Computed values

We ran r²SCAN on FeZn7 (#225) and found that its mean atomic volume is 13.6 Å^3/atom.
When GdCuO2 (#141) is calculated with r²SCAN, the mean atomic volume is 15.2 Å^3/atom.
When TiNbVO6 (#8) is calculated with r²SCAN, the mean atomic volume is 10.8 Å^3/atom.
When SrHgZn4 (#187) is calculated with r²SCAN, the mean atomic volume is 19.8 Å^3/atom.
When Ca4ZnSi7 (#156) is calculated with r²SCAN, the mean atomic volume is 21.2 Å^3/atom.
When Sr3SnTe4 (Pm-3m) is calculated with r2SCAN+rVV10, the mean atomic volume is 35.9 Å^3/atom.
We ran r²SCAN on Al20Si4P15 (#119) and found that its mean atomic volume is 20.8 Å^3/atom.
When Fe3Ga2 (R-3m) is calculated with r²SCAN, the mean atomic volume is 13.7 Å^3/atom.
When MgScZr2N4 (#119) is calculated with r²SCAN, the mean atomic volume is 11.5 Å^3/atom.
When KCaCrO4F (#15) is calculated with r²SCAN, the mean atomic volume is 16.4 Å^3/atom.
We ran r2SCAN+U on Sr3Ni2O5 (#71) and found that its mean atomic volume is 13.6 Å^3/atom.
We ran r2SCAN+rVV10 on Rb6PdGe4Cl24 (#12) and found that its mean atomic volume is 28.7 Å^3/atom.
We ran r2SCAN+rVV10 on TeSeO4 (#4) and found that its mean atomic volume is 14.1 Å^3/atom. As measured, TeSeO4 (P1) has a volume of 15.14 Å³/atom (diffraction).
We ran r2SCAN+rVV10 on SiPF7 (#1) and found that its mean atomic volume is 15.2 Å^3/atom.
We ran r²SCAN on Sc3BiAs2 (#164) and found that its mean atomic volume is 22.5 Å^3/atom.
When InGaN2 (#122) is calculated with r2SCAN+rVV10, the mean atomic volume is 13.2 Å^3/atom.
When Co2Pt3O8 (#212) is calculated with r²SCAN, the mean atomic volume is 11.7 Å^3/atom.
When Fe5O6 (#36) is calculated with r2SCAN+U, the mean atomic volume is 10.2 Å^3/atom.
We ran r²SCAN on AuAlS2 (#122) and found that its mean atomic volume is 20.8 Å^3/atom.
We ran r²SCAN on Ca2LuInSe4 (#65) and found that its mean atomic volume is 26.9 Å^3/atom.
We ran r²SCAN on TaFeB (#189) and found that its mean atomic volume is 11.0 Å^3/atom.
When BiVO4 (#5) is calculated with r²SCAN, the mean atomic volume is 15.4 Å^3/atom. As measured, BiVO4 (Pbcn) has a volume of 13.51 Å³/atom (diffraction).
We ran r²SCAN on Ag4Cd4Ga3AlTe6Se6 (#1) and found that its mean atomic volume is 29.0 Å^3/atom.
When MgMnB4 (#55) is calculated with HSE06, the mean atomic volume is 8.7 Å^3/atom.
We ran r2SCAN+U on wolframite-type ScTaO4 (no spin) and found that its mean atomic volume is 11.6 Å^3/atom.
When HgIn (#221) is calculated with PBEsol, the mean atomic volume is 24.4 Å^3/atom. In experiments on HgIn (R-3m), the volume is 24.25 Å³/atom (diffraction).
We ran r²SCAN on MgNiGa2Al11 (#107) and found that its mean atomic volume is 15.7 Å^3/atom.
We ran vdW-DF3-opt2 on Y2InTe4 (#166) and found that its mean atomic volume is 33.1 Å^3/atom.
When TaBO4 (I41/a) is calculated with r²SCAN, the mean atomic volume is 8.1 Å^3/atom. Measurements on TaBO4 (I41/amd) find a volume of 8.82 Å³/atom (diffraction).
We ran r2SCAN+rVV10 on Ca2TeSe (#166) and found that its mean atomic volume is 28.8 Å^3/atom.
We ran r²SCAN on BaPO3F (#62) and found that its mean atomic volume is 15.1 Å^3/atom.
We ran r2SCAN+rVV10 on Tl6Ti2O7 (#12) and found that its mean atomic volume is 20.0 Å^3/atom.